DFT results

GaAl2BN4 in P3m1 by HSE06@PBE → calculated band gap 4.84 eV
MgZn$_{2}$O$_{3}$ in P6$_{3}$mc by HSE06@PBE → calculated band gap 3.06 eV [experiment: MgZn2O3 (alloy, P63mc): band gap = 3.99 eV (film, optical transmission)]
MgHgZnTe3 in Imm2 by PBEsol+U → calculated band gap 0.73 eV
InAlO3 in P63/mmc, +1.5% biaxial strain in the (0001) plane, other dimensions held by HSE06@PBE → calculated band gap 3.75 eV
WMoN$_{3}$F$_{3}$ in Cm by rev-vdW-DF2 → calculated band gap 0.00 eV
In$_{2}$MnPbTe$_{4}$ in I$\bar{4}$2m by HSE03 → calculated band gap 0.00 eV
ordered W$_{0.6}$Mo$_{0.4}$ in C2/m, under +4.5% shear between [001] and [010] by DFT (PBE) → calculated band gap 0.00 eV
GeSi$_{5}$ in Imm2 by WC → calculated band gap 0.46 eV
cubic CaZrO3 in Pm-3m by GW (G0W0 from PBE) → calculated band gap 4.80 eV
SrNi$_{2}$As$_{2}$ in P4/nmm by r2SCAN meta-GGA → calculated band gap 0.00 eV [experiment: SrNi2As2 (I4/mmm): band gap = 0 eV (a metal, no gap)]
Cd$_{4}$Zn$_{2}$SSe$_{5}$ in P3m1 by DFT-LDA → calculated band gap 0.39 eV
InGa$_{2}$N$_{3}$ in Cm, uniaxially strained by -2% along [010] by HSE06@PBE → calculated band gap 1.70 eV
VWC2 in P3m1, on the lattice of TaWC2 by r2SCAN meta-GGA → calculated band gap 0.00 eV
SnO (tin monoxide) in Pmn2$_{1}$ by PBE0@PBE → calculated band gap 2.65 eV [experiment: SnO (P4/nmm): band gap = 0.7 eV (indirect, approximate)]
Al2ZrO5 in Cmcm, +3% biaxial strain in the (001) plane by HSE03 → calculated band gap 6.05 eV
MoSeS (molybdenum sulfide selenide) in P$\bar{3}$m1, +1.6% (0001) biaxial strain, out-of-plane dimension fixed by r2SCAN+D3(BJ) → calculated band gap 0.37 eV [experiment: MoSeS (P3m1): optical gap = 1.68 eV (film, 1 layer, photoluminescence)]
TaNb$_{2}$AsP$_{2}$ in Cm by r2SCANh → calculated band gap 0.00 eV
Al2Ga2P3As in Pm, +1.6% uniaxial strain along [100] by HSE06@PBE → calculated band gap 1.84 eV
TaW2MoS8 in Pmm2, on the lattice of TaW2MoSe8 by r2SCAN meta-GGA → calculated band gap 0.00 eV
α-manganese telluride in P6$_{3}$/mmc, uniaxially strained by -4.5% along [0001] by DFT (PBE) → calculated band gap 0.00 eV [experiment: unstrained MnTe (NiAs type, P63/mmc): optical gap = 1.3 eV (approximate value)]
LaYHf2O7 in Imma, +1% biaxial strain in the (100) plane, other dimensions held by PBE0@PBE → calculated band gap 6.24 eV
galena (lead(II) sulfide) by DFT (PBE) → calculated band gap 0.49 eV [experiment: band gap = 0.41 eV (cubic, 298 K)]
Cs$_{2}$CuCl$_{4}$ (cesium tetrachlorocuprate) in I4/mmm by DFT-LDA → calculated band gap 0.00 eV
α-silicon nitride, +1% (0001) biaxial strain, out-of-plane dimension fixed by PBE+D3(BJ) → calculated band gap 4.56 eV [experiment: unstrained Si3N4 (P31c): optical gap = 5.6 eV (powder, diffuse reflectance edge)]